CdMg3O4 (P3m1) was studied in GGA-PBE, where its harmonic average of the effective mass of holes over crystal directions equals 1.212 m0.

Ge3Hf3N8 (R3, rhombohedral) was studied in RPBE (remark: doubtful: it includes the strain energy of another functional's geometry), where its formation enthalpy equals -0.43 eV atom⁻¹.

Within r²SCAN, platinum monogermanide (I-4m2, tetragonal) is found to have a cell volume per atom of 17.0 Å3/atom. In the lab, PtGe (Pnma) shows a volume of 16.08 Å³/atom (diffraction).

wurtzite gallium phosphide was studied in DFT-LDA (remark: doubtful: it includes the strain energy of another functional's geometry), where its total energy per atom referenced to the zinc-blende (B3) structure equals 8.48 meV atom⁻¹.

Within HSE, YSc4In3N8 (Pm, monoclinic) (+2% biaxial strain in the (001) plane, other dimensions held) is found to have a theoretical minimum vertical band gap of 2.257 eV.

MoRu4 (P-6m2, hexagonal) (+1% biaxial strain in the (0001) plane) was studied in PET-OMat-S (machine-learned potential), where its strain energy per atom equals 4.383 meV atom⁻¹ and its half-trace of the in-plane stress tensor (compression negative) equals 4.933 GPa.

Within GGA-PBEsol, rhombohedral AlBiO3 (R3c) is found to have a harmonic average of the effective mass of holes over crystal directions of 1.886 m0.

Within Buckingham (force field), TiO2 (P3121) (+1% uniaxial strain along [0001]) is found to have a cell volume per atom of 21.4 Å3/atom. In experiments on unstrained TiO2 (P42/mnm), the volume is 10.41 Å³/atom (diffraction).

Within PET-OMat-S (machine-learned potential), HfTi3AlN3 (P-3m1, trigonal) is found to have an incompressibility of 188 GPa.

Within r2SCAN+D3(BJ), BiSb3S6 (R3m, rhombohedral) (on the lattice of BiSb3Se6) is found to have a theoretical minimum vertical band gap of 0.671 eV.

tin tetrachloride (P2/c, monoclinic) was studied in HSE03, where its theoretical minimum vertical band gap equals 3.320 eV.

Pb3CdTe4 (R-3m, rhombohedral) was studied in PET-OMat-S (machine-learned potential), where its elastic stiffness c44 equals 13.92 GPa, its Poisson's ratio (Voigt–Reuss–Hill average) equals 0.373, its polycrystalline longitudinal elastic wave velocity vl equals 2.623 km/s, its vt (polycrystal) equals 1.181 km/s and its Debye temperature from elastic constants equals 122.7 K.

hcp silver (P63/mmc, hexagonal) was studied in GGA-PBEsol (remark: doubtful), where its ΔE vs. FCC equals 0.57 meV atom⁻¹.

InAl3O6 (R3, rhombohedral) (+2% biaxial strain in the (0001) plane) was studied in GGA-PBEsol, where its unit cell dimension a equals 5.064 Å, its lattice parameter c equals 13.16 Å, its density equals 4.974 g/cc, its mean nearest-neighbour distance equals 1.920 Å, its min. In–1NN distance equals 2.087 Å and its largest In–ligand distance in the first coordination shell equals 2.300 Å.

Within mBJ, Mg3S2Se (R3, rhombohedral) is found to have a theoretical band gap Eg of 4.61 eV.

ScRh6C2Te2 (Pm, monoclinic) was studied in GGA-PBEsol, where its cell volume per atom equals 15.1 Å3/atom.

Pt2Ni2GeSi3 (Pm, monoclinic) (+0.8% biaxial strain in the (001) plane) was studied in GGA-PBEsol, where its density of electronic states g(E) within roughly 0.2 eV on either side of the Fermi level equals 0.329 states/eV per atom, its strain energy per atom equals 1.454 meV atom⁻¹ and its half-trace of the in-plane stress tensor (compression negative) equals 2.206 GPa.

orthorhombic nickel germanide (-1% biaxial strain in the (010) plane) was studied in WC, where its theoretical band gap Eg equals 0.00 eV.

Within PBE+D3(BJ), O1-NiO2 (P-3m1) (-0.5% biaxial strain in the (0001) plane) (remark: without LO-TO splitting) is found to have a highest optical phonon frequency at Γ of 636 1/cm.

Pb5CdSe6 (C2/m, monoclinic) was studied in GGA-PBEsol, where its cell volume per atom equals 27.4 Å3/atom.

RbVRe2O8 (P-3m1, trigonal) was studied in r²SCAN, where its largest on-site spin moment equals 2.300 μ_B.

A sheet of HfSnS4 was studied in GGA-PBE, where its theoretical minimum vertical band gap equals 1.053 eV.

Pb4S2TeSe (Pm, monoclinic) was studied in r²SCAN (remark: doubtful: it includes the strain energy of another functional's geometry), where its formation enthalpy equals -0.61 eV atom⁻¹.

Ga4HfO8 (C2/m, monoclinic) was studied in GGA-PBEsol (remark: doubtful), where its harmonic average of the effective mass of holes over crystal directions equals 3.402 m0.

Within GGA-PBEsol, WCo5 (Pmmm, orthorhombic) is found to have a cell volume per atom of 11.1 Å3/atom.

cubic perovskite lithium tantalate was studied in GGA-PBEsol, where its density equals 6.443 g/cc, its mean nearest-neighbour distance equals 2.129 Å, its unit cell dimension a equals 3.932 Å and its average nearest-neighbor distance at the 12-coordinate Li site equals 2.780 Å. As measured, LiTaO3 (3m, R3c) has a density of 7.45 g/cm³ (single crystal).

Au3PdCu4Sn4 (Amm2, orthorhombic) was studied in GGA-PBE, where its cell volume per atom equals 18.3 Å3/atom.

Within GGA-PBEsol, Li2MgTa2O7 (I4/mmm, tetragonal) is found to have a density of 6.144 g/cc, a mean nearest-neighbour distance of 2.018 Å, a unit cell dimension a of 3.904 Å, a lattice parameter c of 18.16 Å and an average nearest-neighbor distance at the 12-coordinate Mg site of 2.671 Å.

BST50 (Fm-3m, cubic) (+3% uniaxial strain along [111], other dimensions held) was studied in HSE, where its theoretical band gap Eg equals 3.17 eV. In experiments on Ba0.5Sr0.5TiO3 (alloy, Pm-3m), the optical gap is 3.2 eV (film, spin-coated at 8000 rpm on Si(100), annealed 850 C, reflectance Tauc plot).

SnPtS2Te2 (P2/m, monoclinic) (+1.5% biaxial strain in the (001) plane) was studied in optB86b-vdW, where its density of electronic states g(E) within roughly 0.2 eV on either side of the Fermi level equals 0.216 states/eV per atom.

Cd2SSe (P-4m2) (-3.6% biaxial strain in the (001) plane) was studied in HSE06@PBE, where its theoretical band gap Eg equals 1.45 eV.

Within GGA-PBE, SiGe (P63mc, hexagonal) (+3% shear strain between [11-20] and [1-100]) is found to have a mean nearest-neighbour distance of 2.414 Å, a min. Ge–1NN distance of 2.414 Å and a largest Ge–ligand distance in the first coordination shell of 2.458 Å.